First-principles data

cubic K2BiNbO6 in Fm-3m | SevenNet-l3i5 (machine-learned potential) (remark: without LO-TO splitting) | highest Γ-point phonon frequency: 772 cm⁻¹
In4P2AsSb in R3m | GFN1-xTB (tight binding) (remark: without LO-TO splitting) | highest Γ-point phonon frequency: 330 cm⁻¹
marcasite FeTe2 in Pnnm, +1% uniaxial strain along [010] | DFT-PBE (remark: without LO-TO splitting) | highest Γ-point phonon frequency: 262 cm⁻¹
2H-ScCuO2 in P63/mmc, +2.4% biaxial strain in the (10-10) plane | rigid-ion Morse (force field) (remark: without LO-TO splitting) | highest Γ-point phonon frequency: 763 cm⁻¹
tetragonal CoPd2Fe in P4/mmm | EAM (force field) (remark: without LO-TO splitting) | highest Γ-point phonon frequency: 252 cm⁻¹
hexagonal InAlO3 in P63/mmc | PET-MAD-S 1.6 (machine-learned potential) (remark: without LO-TO splitting) | highest Γ-point phonon frequency: 799 cm⁻¹
Cu3Au-type PtNi3, under 4 GPa | MEAM (force field) (remark: without LO-TO splitting) | highest Γ-point phonon frequency: 289 cm⁻¹
tetragonal Ba3CaP2O in P4/mmm | PET-OMat-S (machine-learned potential) (remark: without LO-TO splitting) | highest Γ-point phonon frequency: 317 cm⁻¹
orthorhombic YScGaN3 in Imm2 | SevenNet-l3i5 (machine-learned potential) (remark: without LO-TO splitting) | highest Γ-point phonon frequency: 594 cm⁻¹
CaMg2Bi2 in P-3m1, -4.5% uniaxial strain along [11-20], other dimensions held | DFT-PBEsol (remark: without LO-TO splitting) | highest Γ-point phonon frequency: 241 cm⁻¹
LuYO3 in P3m1 | SevenNet-l3i5 (machine-learned potential) (remark: without LO-TO splitting) | highest Γ-point phonon frequency: 502 cm⁻¹
hexagonal MgZnO2 in P-6m2, under biaxial strain of -1% in the (10-10) plane | DFT-PBEsol (remark: without LO-TO splitting) | highest Γ-point phonon frequency: 508 cm⁻¹
hexagonal AlBAs2 in P-6m2 | PBE+D3(BJ) (remark: without LO-TO splitting) | highest Γ-point phonon frequency: 568 cm⁻¹
WTeSe, sheet, ε_biax = +2.25% in plane | DFT-PBEsol (remark: without LO-TO splitting) | highest Γ-point phonon frequency: 279 cm⁻¹
trigonal Hf2ZrSe6 in P-31m | DFT (LDA) (remark: without LO-TO splitting) | highest Γ-point phonon frequency: 235 cm⁻¹
cubic MnMg2In in Fm-3m | MACE-MPA-0 (machine-learned potential) (remark: without LO-TO splitting) | highest Γ-point phonon frequency: 190 cm⁻¹
rhombohedral Li8HfO6 in R-3 | DFT-PBEsol (remark: without LO-TO splitting) | highest Γ-point phonon frequency: 679 cm⁻¹
AgCuCl2 in P3m1 | RPBE (remark: without LO-TO splitting) | highest Γ-point phonon frequency: 208 cm⁻¹
1T-NbSe2 | PBE+D3(BJ) (remark: without LO-TO splitting) | highest Γ-point phonon frequency: 310 cm⁻¹
trigonal Te in P3121, -2.25% uniaxial strain along [11-20] | DFT-PBE (remark: without LO-TO splitting) | highest Γ-point phonon frequency: 129 cm⁻¹ [measured: unstrained Te (P3221): highest zone-centre phonon 141 cm⁻¹ (Raman at room temperature)]
tetragonal Ba2ScTaO6 in P4/mmm | DFT-r2SCAN (remark: without LO-TO splitting) | highest Γ-point phonon frequency: 754 cm⁻¹
ZrSnS4, sheet | DFT-r2SCAN (remark: without LO-TO splitting) | highest Γ-point phonon frequency: 353 cm⁻¹
ZnSiPSb in R3m | PET-MAD-S 1.6 (machine-learned potential) (remark: without LO-TO splitting) | highest Γ-point phonon frequency: 330 cm⁻¹
tetragonal Sr2TiNbO6 in P4/mmm | MACE-MPA-0 (machine-learned potential) (remark: without LO-TO splitting) | highest Γ-point phonon frequency: 562 cm⁻¹
rhombohedral Li2SnMoO6 in R3 | DFT-PBE (remark: without LO-TO splitting) | highest Γ-point phonon frequency: 800 cm⁻¹
tetragonal Ca2BiTaO6 in P4/mmm | r2SCAN+rVV10 (remark: without LO-TO splitting) | highest Γ-point phonon frequency: 785 cm⁻¹
cubic Pb2TiZrO6 in Fm-3m | MACE-MPA-0 (machine-learned potential) (remark: without LO-TO splitting) | highest Γ-point phonon frequency: 780 cm⁻¹
Cd3In2SnO8 in Cm | MACE-MPA-0 (machine-learned potential) (remark: without LO-TO splitting) | highest Γ-point phonon frequency: 606 cm⁻¹
InSc5N6 in Cm | PET-OMAD-S (machine-learned potential) (remark: without LO-TO splitting) | highest Γ-point phonon frequency: 644 cm⁻¹
post-perovskite CaRuO3 | SevenNet-0 (machine-learned potential) (remark: without LO-TO splitting) | highest Γ-point phonon frequency: 527 cm⁻¹
cubic Li3Bi in Fm-3m, -0.75% strain applied along the [111] axis | DFT-r2SCAN (remark: without LO-TO splitting) | highest Γ-point phonon frequency: 323 cm⁻¹
BaHgF2Cl2 in R-3m | PET-MAD-S 1.6+D3(BJ) (machine-learned potential) (remark: without LO-TO splitting) | highest Γ-point phonon frequency: 335 cm⁻¹